DFT results

- Co2Al5 in P63/mmc: DFT (PBEsol) mean atomic volume 13 Å3/atom [experiment: volume = 13.67 Å³/atom (diffraction)]
- AgIn<sub>3</sub>Sb<sub>2</sub>Se<sub>2</sub> in P-4m2: MACE-MPA-0 (machine-learned potential) bulk modulus 41 GPa